DFT results

CaPbMnCl6 (space group P-31c) was studied in HSE06, where its calculated band gap equals 4.7 eV.
Y2Ag3BiS6 (space group C2/m) was studied in r2SCAN, where its calculated band gap equals 1.5 eV.
Rb2Ce3O6 (space group C2/m) was studied in HSE06, where its calculated band gap equals 0.0 eV.
C12H6N4 (space group C2/c) was studied in HSE06, where its calculated band gap equals 5.0 eV.
calcium ferrite-type SrIn2O4 was studied in GW (G0W0@r2SCAN), where its calculated band gap equals 3.9 eV. Measurements on it find a band gap of 3.6 eV (tunnel structure).
BaCaVF7 (space group P2_1/c) was studied in HSE06, where its calculated band gap equals 3.7 eV.
Cs2WS4 (space group Pnma) was studied in r2SCAN+rVV10, where its calculated band gap equals 2.4 eV.
Within HSE06, CeMgTeO6 (space group P-31c) is found to have a calculated band gap of 3.3 eV.
YPdSn2 (space group P4/nmm) was studied in r2SCAN, where its calculated band gap equals 0.0 eV.
Within HSE06, InTe (space group C2/m) is found to have a calculated band gap of 1.4 eV. Experiment gives InTe (I4/mcm) a band gap of 0.22 eV (polycrystal, optical absorption).
Within HSE06, AgCrF4 (space group Cmmm) is found to have a calculated band gap of 3.9 eV.
Within HSE06, SrNbO2N (space group Ima2) is found to have a calculated band gap of 1.4 eV. In the lab, SrNbO2N (alloy, I4/mcm) shows a band gap of 1.9 eV (optical absorption edge).
Ag7SiF12 (space group R-3) was studied in HSE06, where its calculated band gap equals 0.0 eV.
InOF (space group Pbcm) was studied in HSE06, where its calculated band gap equals 2.8 eV.
Ni2CuAl (space group P4/mmm) was studied in r2SCAN, where its calculated band gap equals 0.0 eV.
Within r2SCAN+rVV10, K2PuSe3 (space group C2/m) is found to have a calculated band gap of 0.6 eV.
Tb(SO4)F·H2O (space group P2_1/c) was studied in r2SCAN (remark: 4f levels left out), where its calculated band gap equals 6.8 eV.
Cs3KZn2Cl8 (space group P-3m1) was studied in HSE06, where its calculated band gap equals 6.2 eV.
Within r2SCAN, Rb2LiCaF6 (space group P4/mmm) is found to have a calculated band gap of 0.0 eV.
CaBiPuO6 (space group P-31c) was studied in HSE06, where its calculated band gap equals 2.7 eV.
La3Ir3Si7 (space group Amm2) was studied in r2SCAN, where its calculated band gap equals 0.0 eV.
Within HSE06, K2NbCl4F2 (space group C2/m) is found to have a calculated band gap of 2.6 eV.
C4H6N2O6 (space group P-1) was studied in HSE06, where its calculated band gap equals 4.7 eV.
Li2PmSmSe4 (space group P2/m) was studied in r2SCAN (remark: 4f levels left out), where its calculated band gap equals 1.8 eV.